With Slack's formula on r²SCAN's elastic constants, we obtain for MgZnO2 [Pna21] a κL (Slack, 300 K) of 2.72 W/(m K).
Calculations on B4NbV2 [Immm] with r²SCAN, from the Fermi surface yield an average plasma frequency of 4.86 eV.
Calculations on CuP3Sr2Zn2 [P6_3/mmc] with HSE06 hybrid DFT yield a κ_lat (a axis, 300 K, HSE06 BTE) of 6.51 W/(m K), a κph,b (300 K, HSE06 BTE) of 6.51 W/(m K), a c-axis κl at T = 300 K obtained by solving the BTE at the HSE06 level of 3.69 W/(m K), a phonon MFP at 50% of cumulative κL at 300 K from the HSE06 Boltzmann transport equation of 39.5 nm, a mean phonon thermal conductivity κph at 300 K for isotopically pure material (Boltzmann transport, HSE06) of 5.70 W/(m K) and a τ_4ph⁻¹/τ_tot⁻¹ for heat-carrying phonons at T = 300 K (HSE06, Boltzmann equation) of 7.6 %.
With HSE06 hybrid DFT, we obtain for Br4CuMn [I-4] a calculated energy gap of 1.80 eV.
Calculations on CrCs2F5 [P4/mmm] with r2SCAN meta-GGA yield a V/N of 21.7 A^3/atom.
Calculations on CHg2Th3 [Pmmn] with r2SCAN meta-GGA yield a mass per unit volume of 12.17 g/cm^3, an energy relative to competing phases of -12 meV atom⁻¹, an E_coh of 4.78 eV/atom and a D(EF) of 0.49 per eV per atom.
With r2SCAN meta-GGA, we obtain for PSbSc2 [P6_3/mmc] a formation energy from the elements of -1.38 eV/atom.
Calculations on 2H-CrCuO2 with r²SCAN+U yield a formation energy from the elements of -1.76 eV/atom. Experiment gives CrCuO2 (delafossite 3R, R-3m) a formation enthalpy of -670.8 kJ/mol (powder, 298 K, third-law analysis of literature emf data with measured heat capacity).
With Slack's formula on r²SCAN's elastic constants, we obtain for CdCu2S8Sn3 [R-3m] a κL (Slack, 300 K) of 1.8 W/(m K).
Calculations on ErFe8Al4 [I4/mmm] with r2SCAN meta-GGA (remark: 4f moments left out) yield a max. atomic moment of 2.83 μ_B, a magnetisation μ0M of 1.22 T, an absolute spin polarisation at the Fermi level of 27 % and an energy gain of the FM state over the most stable alternative spin configuration of 86 meV per magnetic atom.
With r²SCAN+D4, we obtain for Te5Y [Cmcm] a mass per unit volume of 5.51 g/cm^3, an energy relative to competing phases of 91 meV atom⁻¹ and a D(EF) of 0.27 per eV per atom.
With r2SCAN meta-GGA, we obtain for As2LaPt8 [C2/m] an electrical resistivity due to phonon scattering at 300 K in the direction of highest conductivity, calculated with r²SCAN of 30.59 μΩ·cm.
With r2SCAN meta-GGA, we obtain for MnP-type IrSi [Pnma] a shear modulus μ of 95 GPa and a Young's modulus E of 251 GPa.
With r²SCAN+rVV10, we obtain for white P [P-1] a mass per unit volume of 1.97 g/cm^3, an energy relative to competing phases of 173 meV atom⁻¹ and an E_coh of 3.38 eV/atom. When it is measured, the density is 1.88 g/cm³ (β white, low-temperature phase, actual measurement temperature unclear). When P (phase not stated) is measured, the cohesive energy is 3.43 eV per atom (0 K).
With full matrix elements in PBEsol, on HSE06's bands, we obtain for chalcopyrite GeMgP2 (carriers: holes) a μp (full-matrix-element calculation) of 310 cm² V⁻¹ s⁻¹.
Calculations on MoTa4 [I4/mmm] with r2SCAN meta-GGA yield a formation energy from the elements of -0.08 eV/atom.
Calculations on AlGa2N3 [Imm2] with r2SCAN meta-GGA yield a lattice thermal conductivity κa at 300 K from r2SCAN BTE calculations of 149.86 W/(m K), a b-axis κl at T = 300 K obtained by solving the BTE with the r²SCAN functional of 114.26 W/(m K), a lattice thermal conductivity along [001] at 300 K obtained by solving the BTE with r2SCAN force constants of 116.96 W/(m K), a phonon MFP at 50% of cumulative κL at 300 K from the Boltzmann transport equation with r2SCAN of 376.7 nm, an isotopically pure average lattice thermal conductivity at 300 K (r2SCAN, BTE) of 137.05 W/(m K) and a four-phonon (4ph) share of scattering among the phonons responsible for heat transport at 300 K from the Peierls–Boltzmann equation in r2SCAN of 2.0 %.
With r2SCAN meta-GGA, we obtain for the (20-1) surface of Al2Ge3Y2 [C2/m] a γ_surf of 0.94 J/m².
Calculations on the (101) surface of GeIn4La3 [I4/mcm] with r²SCAN+rVV10 yield a work function φ of 3.59 eV.
With r2SCAN meta-GGA, we obtain for In3Pt2Sc3 [P-62m] a total magnetic moment per atom of 0.00 μB per atom.
With r²SCAN+DMFT at 600 K with a fixed double counting, paramagnetic, from the conductivity under 0.5 eV, we obtain for Fe5Ga2Mn5 [C2/m] a DMFT plasma energy from the partial conductivity sum rule with a cutoff of 0.5 eV of 4.27 eV.
Calculations on CaMg30VO32 [P4/mmm] with r²SCAN+U yield a mass per unit volume of 3.65 g/cm^3 and an energy relative to competing phases of 20 meV atom⁻¹.
With r2SCAN meta-GGA, we obtain for the (110) surface of OPb2Zr6 [P4/mnc] a γ_surf of 1.46 J/m².
With r²SCAN+rVV10, we obtain for Cu3STaTe3 [R3m] (remark: without LO-TO splitting) a maximum zone-center phonon frequency (no LO-TO splitting) of 398 cm-1.
Calculations on AlGaTe3 [Cc] with HSE06 hybrid DFT yield a lattice thermal conductivity along the most conductive direction at 300 K from the Boltzmann transport equation with HSE06 of 4.70 W/(m K).
With HSE06 hybrid DFT, we obtain for B4BaO7 [Pmn2_1] a total magnetic moment per atom of 0.00 μB per atom.
With HSE06 hybrid DFT, we obtain for BaO5Sr4 [R-3m] a calculated direct gap Eg^dir of 4.24 eV.
With r2SCAN meta-GGA, we obtain for CaLiZn [C2/m] a shear modulus μ of 11 GPa and a Young's modulus E of 30 GPa.
Calculations on Ta3NbSe2 [P4mm] with r²SCAN+rVV10 yield a total magnetic moment per atom of 0.00 μB per atom.
Calculations on Gd2MgO6Pt [P2_1/c] with r2SCAN meta-GGA yield a mass per unit volume of 8.89 g/cm^3, an energy relative to competing phases of -1 meV atom⁻¹ and an E_coh of 5.97 eV/atom.
With r²SCAN+rVV10, for the best-conducting or the mean polarisation, we obtain for LiPdSn [P4/nmm] (wavelength: 633, thickness: 10) (remark: above a zero of ε1 at 4.25 eV that is too damped to count) a first plasmon energy Ep (best-conducting or mean polarisation) of 13.54 eV.
With r2SCAN meta-GGA, we obtain for Ca6O8Ti [Fm-3m] a Debye average elastic wave velocity (vm) of 5.36 km s⁻¹, a max. P-wave velocity VP over all directions of 8.20 km s⁻¹, a speed of the slowest acoustic mode in its slowest direction of 4.79 km s⁻¹, a polycrystalline specific acoustic impedance ρv_L of 26.9 MRayl and a Cahill–Watson–Pohl κL,min at T = 300 K of 1.31 W/(m K).